Calculated properties

SnS (stannous sulfide) (space group Pnma), +3% biaxial strain in the (100) plane by GW (G0W0@PBE) → theoretical minimum direct energy gap 1.219 eV [measured: unstrained SnS (orthorhombic puckered-layer (Pmcn), Pnma): smallest direct gap = 1.28 eV (300 K, polarized reflection/transmission)]
Mn2AsCl (space group P4mm), +1.2% biaxial strain in the (001) plane by rev-vdW-DF2 (remark: doubtful) → density of states within about 0.4 eV of the Fermi energy 0.341 states/eV per atom
InCoTeSe (space group P3m1) by DFT-PBEsol → density of states within about 0.2 eV of the Fermi energy 0.438 states/eV per atom, ⟨v_F⟩ 4.226 10⁵ m/s
Pb2ZrTiO6 (lead zirconate titanate 50/50) (space group P4mm), -4.5% biaxial strain in the (001) plane, other dimensions held by DFT-PBEsol → average nearest-neighbour interatomic distance 1.998 Å, shortest O–X distance (X in the first shell) 1.767 Å, first-shell O bond distance (max.) 2.012 Å
Ti5Nb2N7 (space group C2/m), C2/m order with 33% unlike pairs by DFT-PBE → ρ 6.238 g/cm³, average nearest-neighbour interatomic distance 2.125 Å, length of lattice vector a 10.06 Å, lattice parameter b 3.034 Å, lattice constant c 9.161 Å, conventional unit-cell parameter β 95.32 deg
Sn2CO6 (space group C2) by PBE+rVV10L (remark: doubtful: it relaxed to a cell whose proportions differ from the given one's by over 8%) → volume per atom 12.4 Å3/atom
ZrTi3Si3Ge (space group Pm), -1.5% biaxial strain in the (001) plane by PET-OMat-S (machine-learned potential) → energy relative to the unstrained structure 5.679 meV atom⁻¹, half-trace of the in-plane stress tensor (compression negative) -3.834 GPa
TaSi4C5 (space group R3m) by LAK (remark: doubtful: it includes the strain energy of another functional's geometry) → ΔE_f -0.14 eV/atom
Pt5Ga3 (space group Cmmm), at 10 GPa by DFT-PBEsol → density of states within about 0.2 eV of the Fermi energy 0.333 states/eV per atom
In2O (diindium monoxide) (space group Pn-3m) by DFT (r2SCAN) → lowest ω_opt(Γ) (< 0 if imaginary) -85.75 cm^-1
LaGaIn2O6 (space group R3) by r2SCAN+rVV10 (remark: doubtful) → m_h* (harmonic average over directions) 2.780 m₀
Sb2WO6 (space group Aea2), -1% biaxial strain in the (001) plane by DFT (LDA) → energy relative to the unstrained structure 1.807 meV atom⁻¹, half-trace of the in-plane stress tensor (compression negative) -2.256 GPa
ScGaAl2N4 (space group P4mm) by DFT-PBE (remark: doubtful) → mean electronic dielectric constant ε_∞ 8.790, polarization-averaged long-wavelength refractive index 2.965
MgCdZn2Se4 (space group Cm) by PBE+D3(BJ) → conduction-band effective mass 0.11 m₀
ordered Hf0.5Zr0.5Mn2 (space group P6_3mc), spins ferromagnetic by DFT-PBEsol → volume per atom 13.6 Å3/atom
GeVCSn (space group P3m1) by PET-OMat-S (machine-learned potential) → volume per atom 18.6 Å3/atom
RbLiTaNbO6 (space group R3m) by MACE-MPA-0 (machine-learned potential) → volume per atom 13.5 Å3/atom
BiPF10 (space group P-1), +3% biaxial strain in the (010) plane, other dimensions held by PBE+D3(BJ) → average nearest-neighbour interatomic distance 1.791 Å, shortest Bi–X distance (X in the first shell) 1.988 Å, first-shell Bi bond distance (max.) 2.236 Å
In4GaAlAs6 (space group P3m1) by DFT-PBEsol → ρ 5.271 g/cm³, average nearest-neighbour interatomic distance 2.546 Å, length of lattice vector a 4.196 Å, lattice constant c 20.78 Å, As-site bond distance averaged over the first neighbor shell 2.576 Å
BaMn2Sb2 (space group I4/mmm) by DFT (LDA) (remark: not the ground state) → net spin moment 1.35 Bohr magnetons per atom
PtCu2Al2 (space group R3m) by WC → theoretical band gap E_g 0.00 eV
Hf2TaC3 (space group P-3m1) by SevenNet-l3i5 (machine-learned potential) → elastic tensor component C44 185.3 GPa
Ni3SeO6 (space group R3) by PET-OMat-S (machine-learned potential) → elastic tensor component C44 74.09 GPa, ν (Hill average) 0.282, longitudinal sound velocity v_l (polycrystalline) 6.814 km s⁻¹, polycrystalline transverse sound velocity 3.757 km s⁻¹, Debye temperature (elastic) 577.6 K
GaBP2 (space group P-4m2) by SevenNet-l3i5 (machine-learned potential) → bulk elastic modulus 128 GPa
MoPt2Si3 (space group Pmc2_1), +2% uniaxial strain along [100] by PET-OMat-S (machine-learned potential) → energy relative to the unstrained structure 3.389 meV atom⁻¹, tension-positive uniaxial stress 3.699 GPa
CTi2O6 (space group C222) by SevenNet-0 (machine-learned potential) (remark: without LO-TO splitting) → maximum zone-center phonon frequency (no LO-TO splitting) 1167 cm^-1
Pd3Ni4 (space group R3m), no spin by DFT (LDA) (remark: doubtful) → density of states within about 0.4 eV of the Fermi energy 1.948 states/eV per atom
ordered Hf0.5Ti0.5Si2 (space group Amm2), +2.4% uniaxial strain along [100], other dimensions held by DFT-PBEsol → theoretical band gap E_g 0.00 eV
HfZrTi2N4 (space group Pmmm), +1.6% biaxial strain in the (010) plane, other dimensions held by DFT (r2SCAN) → density of states within about 0.2 eV of the Fermi energy 0.422 states/eV per atom, energy relative to the unstrained structure 11.19 meV atom⁻¹, half-trace of the in-plane stress tensor (compression negative) 9.865 GPa
CaSrHf2O6 (space group Amm2) by DFT-PBE (remark: doubtful: it includes the strain energy of another functional's geometry) → ΔE_f -3.36 eV/atom
Zn2Sc2S5 (space group P-3m1) by DFT-PBEsol → m_h* (harmonic average over directions) 1.006 m₀
La2YLuO6 (space group P3m1), -3% biaxial strain in the (0001) plane by DFT-PBE → volume per atom 14.5 Å3/atom